DFT results

Measurements on KH3Se2O6 (Pbcn) find an optical gap of 4.88 eV (single crystal, 293 K, optical absorption edge). When potassium trihydrogen selenite (Pbcn) is calculated with PBE0, the computed smallest valence-to-conduction band separation at the same k-point is 7.24 eV.

When lanthanum magnesium titanate (P2<sub>1</sub>/c) (geometry: r2SCAN) is calculated with DD-r2SCANH with spin-orbit coupling, the computed smallest valence-to-conduction band separation at the same k-point is 5.60 eV.

In the lab, Fe2Mo3O8 (P63mc) shows a band gap of 1.08 eV (300 K, ellipsometry). We ran B3LYP on Fe<sub>2</sub>Mo<sub>3</sub>O<sub>8</sub> (P6<sub>3</sub>mc) (cell and ions relaxed in r2SCAN+U) and found that its computed smallest valence-to-conduction band separation at the same k-point is 2.27 eV.

When Al<sub>2</sub>Ca<sub>3</sub>O<sub>12</sub>Si<sub>3</sub> (Ia-3d) is calculated with PBE0, the computed smallest valence-to-conduction band separation at the same k-point is 7.82 eV.

Measurements on ZnSb2O6 (P42/mnm) find a band gap of 3.31 eV (single crystal, 295 K, UV-vis absorption edge). When zinc antimonate (P4<sub>2</sub>/mnm) (geometry: r2SCAN) is calculated with HSE06, the computed smallest valence-to-conduction band separation at the same k-point is 2.77 eV.

In experiments on Li4GeS4 (Pnma), the band gap is 4.13 eV (orthorhombic). We ran B3LYP on thio-LISICON Li<sub>4</sub>GeS<sub>4</sub> and found that its computed smallest valence-to-conduction band separation at the same k-point is 4.08 eV.

We ran HISS on Ce<sub>3</sub>Ga<sub>3</sub>Ge<sub>2</sub>O<sub>10</sub>S<sub>3</sub> (P-62c) (geometry: r2SCAN) and found that its computed smallest valence-to-conduction band separation at the same k-point is 4.52 eV.

Experiment gives Na2Ti6O13 (C2/m) a band gap of 3.5 eV (powder). We ran PBE+D3 on Na2Ti6O13 (C2/m) and found that its computed smallest valence-to-conduction band separation at the same k-point is 3.07 eV.

Experimentally, Ba0.6Sr0.4TiO3 (alloy, Pm-3m) has a smallest direct gap of 3.55 eV (film, optical transmission). When Ba<sub>3</sub>O<sub>15</sub>Sr<sub>2</sub>Ti<sub>5</sub> (C2/m) (geometry: r2SCAN) is calculated with an optimally tuned hybrid with spin-orbit coupling, the computed smallest valence-to-conduction band separation at the same k-point is 3.56 eV.

In the lab, BaZrS3 (Pnma) shows a band gap of 1.96 eV (orthorhombic perovskite, single crystal, 80 K, photoluminescence). When perovskite barium zirconium sulfide (Pnma) (using the r2SCAN-rVV10 relaxed structure) is calculated with G₀W₀@r2SCAN, the computed smallest valence-to-conduction band separation at the same k-point is 2.07 eV.

When Na2CdGe2Se6 (Cc) (on the r2SCAN+rVV10 structure) is calculated with HSE06, the computed smallest valence-to-conduction band separation at the same k-point is 2.45 eV.

When CsO<sub>8</sub>Te<sub>3</sub>Y (R-3) is calculated with revTPSS, the computed smallest valence-to-conduction band separation at the same k-point is 3.50 eV.